DFT results

Task: estimate the MACE-MPA-0 (machine-learned potential) result for Cl$_{3}$Cs (space group R$\bar{3}$m) (remark: without LO-TO splitting).
Answer: highest phonon wavenumber at q = 0 (without LO–TO splitting) 300 1/cm

Task: estimate the DFT-r2SCAN result for MgS$_{6}$Sr$_{5}$ (space group C2/m) (+2.4% [010] uniaxial strain) (remark: without LO-TO splitting).
Answer: highest phonon wavenumber at q = 0 (without LO–TO splitting) 262 1/cm

Q: What does DFT-r2SCAN give for Mn₃ZnC (space group Pm3̄m) ((110) biaxial strain, ε = -1.2%) (remark: without LO-TO splitting)?
A: The highest phonon wavenumber at q = 0 (without LO–TO splitting) is 696 1/cm.

Task: estimate the DFT-r2SCAN result for CsRbSbF5 (space group Amm2) (remark: without LO-TO splitting).
Answer: highest phonon wavenumber at q = 0 (without LO–TO splitting) 538 1/cm

Task: estimate the SOGGA result for Mg$_{7}$Sn (space group Fm$\bar{3}$m) (remark: without LO-TO splitting).
Answer: highest phonon wavenumber at q = 0 (without LO–TO splitting) 258 1/cm

Q: What does PET-OMAD-S (machine-learned potential) give for ordered Cd$_{0.2}$Hg$_{0.8}$S (space group I$\bar{4}$) (remark: without LO-TO splitting)?
A: The highest phonon wavenumber at q = 0 (without LO–TO splitting) is 281 1/cm.

Q: What does DFT-PBEsol give for NaCu4P3 (space group R-3m) (remark: without LO-TO splitting)?
A: The highest phonon wavenumber at q = 0 (without LO–TO splitting) is 338 1/cm.

Task: estimate the r2SCAN+D3(BJ) result for BrINbTe$_{2}$ (space group P$\bar{1}$) (remark: without LO-TO splitting).
Answer: highest phonon wavenumber at q = 0 (without LO–TO splitting) 262 1/cm

Task: estimate the DFT-PBEsol result for ordered Cd$_{0.6}$Zn$_{0.4}$S$_{0.6}$Se$_{0.4}$ (space group R3m) (remark: without LO-TO splitting).
Answer: highest phonon wavenumber at q = 0 (without LO–TO splitting) 325 1/cm

Task: estimate the DFT-r2SCAN result for Cd4S3Te (space group Amm2) (remark: without LO-TO splitting).
Answer: highest phonon wavenumber at q = 0 (without LO–TO splitting) 277 1/cm

Q: What does DFT-PBEsol give for RbSbZn (space group P$\bar{6}$m2) (remark: without LO-TO splitting)?
A: The highest phonon wavenumber at q = 0 (without LO–TO splitting) is 205 1/cm.

Task: estimate the SevenNet-0 (machine-learned potential) result for AsCaClO$_{2}$ (space group P2$_{1}$/m) (remark: without LO-TO splitting).
Answer: highest phonon wavenumber at q = 0 (without LO–TO splitting) 663 1/cm

Q: What does DFT-PBEsol give for AlGa2PAs2 (space group I-4m2) (+1% uniaxial strain along [100]) (remark: without LO-TO splitting)?
A: The highest phonon wavenumber at q = 0 (without LO–TO splitting) is 383 1/cm.

Task: estimate the DFT-HSE06 result for Br$_{5}$Cs$_{2}$MoO (space group I4mm) ((001) biaxial strain, ε = -1.5%) (remark: without LO-TO splitting).
Answer: highest phonon wavenumber at q = 0 (without LO–TO splitting) 1019 1/cm

Task: estimate the PBEsol+D3(BJ) result for ordered In$_{0.5}$Ga$_{0.5}$P$_{0.25}$As$_{0.75}$ (space group P3m1) (at a pressure of 6 GPa) (remark: without LO-TO splitting).
Answer: highest phonon wavenumber at q = 0 (without LO–TO splitting) 363 1/cm

Task: estimate the DFT-r2SCAN result for BaSrPb4Te6 (space group C2/m) (-3.6% uniaxial strain along [010], other dimensions held) (remark: without LO-TO splitting).
Answer: highest phonon wavenumber at q = 0 (without LO–TO splitting) 142 1/cm

Task: estimate the DFT-r2SCAN result for CaMg2Cu2 (space group I4/mmm) (remark: without LO-TO splitting).
Answer: highest phonon wavenumber at q = 0 (without LO–TO splitting) 297 1/cm

Task: estimate the DFT-r2SCAN result for defect chalcopyrite cadmium gallium telluride (remark: without LO-TO splitting).
Answer: highest phonon wavenumber at q = 0 (without LO–TO splitting) 212 1/cm
In experiments on CdGa2Te4 (I-4), the highest zone-centre phonon is 234 cm⁻¹ (Raman scattering).

Q: What does MACE-MPA-0 (machine-learned potential) give for CeGa$_{6}$Ir$_{2}$La (space group Amm2) ((001)-plane biaxial strain: +2%, cell clamped out of plane) (remark: without LO-TO splitting)?
A: The highest phonon wavenumber at q = 0 (without LO–TO splitting) is 228 1/cm.

Task: estimate the rVV10 result for As$_{3}$PSe$_{6}$ (space group Pm) (remark: without LO-TO splitting).
Answer: highest phonon wavenumber at q = 0 (without LO–TO splitting) 310 1/cm

Q: What does PET-MAD-S 1.6 (machine-learned potential) give for Ag$_{2}$CuPt$_{3}$ (space group P$\bar{3}$m1) (-1% [11$\bar{2}$0] uniaxial strain) (remark: without LO-TO splitting)?
A: The highest phonon wavenumber at q = 0 (without LO–TO splitting) is 236 1/cm.

Task: estimate the MACE-MPA-0 (machine-learned potential) result for Ni$_{3}$C (nickel carbide) (space group R$\bar{3}$c) (remark: without LO-TO splitting).
Answer: highest phonon wavenumber at q = 0 (without LO–TO splitting) 612 1/cm

Q: What does DFT-PBEsol give for AgSb$_{2}$Ti$_{6}$ (space group P$\bar{6}$2m) (remark: without LO-TO splitting)?
A: The highest phonon wavenumber at q = 0 (without LO–TO splitting) is 282 1/cm.

Q: What does PET-OMAD-S (machine-learned potential) give for NbSi (space group Pnma) (remark: without LO-TO splitting)?
A: The highest phonon wavenumber at q = 0 (without LO–TO splitting) is 421 1/cm.